Crystal, Symmetry, System, Method, Remark, Result, experiment
Cd1 Cs2 F6 Ni1, Fm3̄m, "Zn_{Cd} defect, substituted fraction x = 1/4", evGW@r²SCAN, not the ground state, computed widest gap near the Fermi level 7.241 eV; computed gap between filled and empty levels 7.241 eV, -
Ca5 S6 Sr1, C2/m, "Sb_{S} defect (site 1 of 2), substituted fraction x = 1/18", DD-PBE0, -, computed widest gap near the Fermi level 1.282 eV; computed gap between filled and empty levels 1.275 eV; net spin moment of the cell 1 μB; largest spin moment on one atom 0.476 μB, -
Al3 B1 Ga2 N6, R3, "Al_{B}⁰ defect, supercell of 48 atoms", DFT-HSE06, -, computed widest gap near the Fermi level 4.925 eV; computed gap between filled and empty levels 4.925 eV, -
FeC₆N₆H₈O₂, C2/m, "S_{O} defect, substituted fraction x = 1/4", r²SCAN+rVV10, doubtful, computed widest gap near the Fermi level 1.351 eV, -
chalcopyrite CuBSe₂, -, -, DFT-HSE06, -, computed widest gap near the Fermi level 2.420 eV; computed gap between filled and empty levels 2.420 eV, -
Hf1 S2 Se4 Sn2, -, "V_{Se}⁰ defect (next to 2 Hf and 1 Sn) in a sheet, supercell of 27 atoms", DFT-HSE06, -, computed widest gap near the Fermi level 1.078 eV; computed gap between filled and empty levels 1.078 eV, -
Hg6 Se1 Te5, P2, -, DFT-r2SCAN, -, computed widest gap near the Fermi level 0.994 eV; computed gap between filled and empty levels 0.994 eV, -
Ir1 O6 Sr4, R3̄c, "Ag_{Ir} defect, substituted fraction x = 1/4", DFT-HSE06, -, computed widest gap near the Fermi level 1.542 eV; computed gap between filled and empty levels 0.090 eV; net spin moment of the cell 6 μB; largest spin moment on one atom 1.115 μB, -
Ga4As3Bi, P-43m, "Sb substituting for Bi, 1 in 4", HSEsol, -, computed widest gap near the Fermi level 0.306 eV; computed gap between filled and empty levels 0.306 eV, -
aluminum monoxycarbide (Al₂CO), I4̄2d, "N_{O} defect, substituted fraction x = 1/8", DFT-HSE06, -, computed widest gap near the Fermi level 2.817 eV; computed gap between filled and empty levels 0.000 eV, -
1T-HfSe2, P-3m1, "Ni substituting for Hf, 1 in 18", r²SCAN+rVV10, -, computed widest gap near the Fermi level 0.301 eV; computed gap between filled and empty levels 0.301 eV, undoped HfSe2 (P-3m1): band gap 1.1 eV
Na5NpO6, C2/m, -, DFT-HSE06, -, computed widest gap near the Fermi level 3.292 eV; computed gap between filled and empty levels 3.292 eV, -
CdZn5S6, Cm, "neutral S vacancy (site 5 of 6), 24-atom cell", DFT-HSE06, -, computed widest gap near the Fermi level 2.312 eV; computed gap between filled and empty levels 2.312 eV, -
3R-copper gallium oxide, -, "Ru_{Ga} defect, with 14.3% ruthenium", SCAN+rVV10, -, computed widest gap near the Fermi level 0.882 eV; computed gap between filled and empty levels 0.882 eV, "undoped CuGaO2 (R-3m): band gap 2.55 eV (powder, optical absorption)"
Al2 Ge1 Mg1 O6, C2/c, "Au_{Mg} defect, substituted fraction x = 1/4", DD-r²SCANH, doubtful, computed widest gap near the Fermi level 4.099 eV, -
KH3Cu2Se2O10, C2/m, "neutral H vacancy (2-fold site), 36-atom cell", PBEsol0, doubtful, computed widest gap near the Fermi level 2.819 eV; net spin moment of the cell 3 μB, -